Computed values

DFT (PBEsol) gives CeLuB6C6 (#160) a volume of 9.4 Å³/atom.

GFN1-xTB (tight binding) gives titanium disulphide (#164) ((0001) biaxial strain, ε = +2%) (remark: doubtful: it relaxed to a cell whose proportions differ from the given one's by over 8%) a volume of 17.8 Å³/atom. Experiment gives unstrained TiS2 (P-3m1) a volume of 18.96 Å³/atom (diffraction).